DFT results

| Compound | Space group | Case | Method | Remark | Result | expt. |
|---|---|---|---|---|---|---|
| HfMoN2 | P4/mmm | - | r2SCAN | - | formation energy -1.11 eV/atom | - |
| MgAu3 | Pm-3m | - | WC | - | theoretical band gap 0.00 eV | - |
| Zr2HfTiO8 | Immm | (001) plane strained biaxially by +1.6% | PET-MAD-S 1.6+D3(BJ) (machine-learned potential) | - | volume 12.4 Å³/atom | - |
| Mo3TlTe3 | P63/m | -0.75% strain applied along the [11-20] axis | PBEsol | - | lattice constant c 4.563 Å; density 8.373 g/cm³; mean distance to the nearest neighbour 2.827 Å; shortest distance from Mo to its first shell of neighbours 2.638 Å; longest distance from Mo to its first shell of neighbours 2.847 Å; mean transverse strain 0.197 % | unstrained Mo3TlTe3 (P63/m): c = 4.594 Å |
| GeSiO4 | C2221 | - | rigid-ion Morse (force field) | - | volume 18.5 Å³/atom | - |
| W2Mo2S3Se5 | P3m1 | -1% biaxial strain in the (0001) plane | LDA | - | hole mass (harmonic mean over directions) 0.973 m_e | - |
| GaB5N3Sb3 | C2 | - | PBE+D3(BJ) | - | volume 18.2 Å³/atom | - |
| anatase TiO2 | - | (110) plane strained biaxially by -3% | PBEsol | - | lattice constant a 3.780 Å; lattice constant c 9.277 Å; density 4.009 g/cm³; mean distance to the nearest neighbour 1.924 Å; shortest distance from Ti to its first shell of neighbours 1.924 Å; longest distance from Ti to its first shell of neighbours 1.961 Å | unstrained TiO2 (anatase, I41/amd): a = 3.789, c = 9.537 Å, density 3.9 g/cm³ (specific gravity) |
| Ni3Ag3Sn2 | Pmm2 | +0.8% strain applied along the [001] axis | PBE | - | volume 16.2 Å³/atom | - |
| WMo2 | P-3m1 | +3% strain applied along the [0001] axis | r2SCAN | without LO-TO splitting | highest zone-center phonon frequency 241 cm-1 | - |
| SnP2S6 | - | ultrathin sheet, +4% in-plane biaxial strain | PBE | - | ionization energy 6.51 eV | - |
| CdMg4O5 | I-4m2 | - | B3LYP | - | theoretical smallest direct gap 3.766 eV | - |
| PbGeS2Se2 | - | ultrathin sheet | PBEsol | - | density of states within about 0.2 eV of the Fermi level 0.248 states/eV per atom | - |
| Mg2CeLa | Fm-3m | under biaxial strain of +1% in the (001) plane, other dimensions fixed | PBEsol | - | mean distance to the nearest neighbour 3.355 Å; shortest distance from Mg to its first shell of neighbours 3.355 Å; longest distance from Mg to its first shell of neighbours 3.355 Å | - |
| K2PdC2 | P-3m1 | on the lattice of Rb2PdC2 | PBEsol | - | mean electron effective mass 0.37 m_e | - |
| RbScPBr | R3m | - | HSE06 | - | theoretical smallest direct gap 3.076 eV | - |
| GaAlSe3 | R-3c | - | PBEsol | - | volume 21.5 Å³/atom | - |
| Mg3Sn2O5 | Immm | - | PBE+D3 | doubtful: it includes the strain energy of another functional's geometry | formation energy -2.04 eV/atom | - |
| delta-AuSn | - | - | PBE+D3 | - | volume 22.9 Å³/atom | volume 22.35 Å³/atom (diffraction) |
| In3GaSb4 | R3m | - | r2SCAN | - | formation energy -0.22 eV/atom | - |
| CsPbFBr2 | P4/mmm | - | GLLB-SC | - | theoretical band gap 3.02 eV | - |
| vacancy-ordered double perovskite Cs2TeCl6 | Fm-3m | +1% biaxial strain in the (001) plane | HSE06@PBE | - | theoretical smallest direct gap 3.660 eV | - |
| Si | Pm-3m | - | revPBE | - | density of states within about 0.2 eV of the Fermi level 0.435 states/eV per atom; mean Fermi velocity 13.22 10⁵ m/s | - |
| B4N3Sb | Imm2 | - | LDA | - | density of states within about 0.2 eV of the Fermi level 0.300 states/eV per atom | - |